Calculated properties

Ba3NF3 (Pm-3m, no. 221) by r2SCAN+D3(BJ) => electron band mass 0.50 m₀
CaY2SbN (P4/mmm, no. 123) by SG4 => average volume per atom 21.4 A^3/atom
Y4Te3Se2S2 (C2, no. 5) by LDA => average volume per atom 26.9 A^3/atom
Ge2LaNbO6 (R3) by PBEsol (remark: doubtful: it includes the strain energy of another functional's geometry) => formation energy from the elements -2.21 eV atom⁻¹
Ti3CuN2 (P6_3/mmc, no. 194), lattice parameters set to Ti3ZnN2 values by PBEsol+DMFT => calculated band gap 0.00 eV
MoIr3 (P63/mmc), +1.5% biaxial strain in the (0001) plane by PBEsol => average volume per atom 14.5 A^3/atom [experiment: unstrained MoIr3 (P63/mmc): volume = 14.29 Å³/atom (diffraction)]
Cd5SSeTe3 (R3m, no. 160) by r2SCAN => wavenumber of the lowest-lying optical phonon at the Brillouin zone centre (negative if imaginary) 21.34 1/cm
CaIn2PbCl6 (R3, no. 146) by r2SCAN => formation energy from the elements -1.60 eV atom⁻¹
MgSn2 (R-3m, no. 166) by PET-OMAD-S (machine-learned potential) => average volume per atom 26.9 A^3/atom
AgGaTe2 (I-42d) by PBEsol (remark: doubtful: two programs disagree under PBEsol) => κL along the c axis at 300 K 2.667 W/(m·K) [experiment: thermal conductivity = 1 W/(m K) (chalcopyrite, 300 K)]
MnCd3O4 (Pmmm, no. 47) by MS-PBEl => DOS within ~0.4 eV of EF 0.095 states/eV per atom, largest local spin magnetic moment μ_spin 4.469 μB
hafnium tetrachloride (I4_1/amd, no. 141) by HSE06+BSE => BSE refractive index at 589 nm 2.342
YIrH6 (R-3m) by HSE06 => C13 44.64 GPa, C33 150.9 GPa, C44 34.83 GPa, Poisson's ratio (Hill) 0.258, vL (polycrystal) 4.578 km s⁻¹, transverse wave speed cT in a polycrystalline solid 2.616 km s⁻¹
Sn4PbGeS2Te4 (Cm, no. 8) by PBEsol => wavenumber of the lowest-lying optical phonon at the Brillouin zone centre (negative if imaginary) 25.45 1/cm
Cs3KRb2Au3Cl3 (Cm, no. 8) by optB88-vdW (remark: doubtful: it includes the strain energy of another functional's geometry) => ΔE_mix vs. R3m CsRbAuCl and R3m CsKAuCl 0.776 meV/atom
Sc2S (P4/nmm, no. 129) by MACE-MPA-0 (machine-learned potential) => formation energy from the elements -1.23 eV atom⁻¹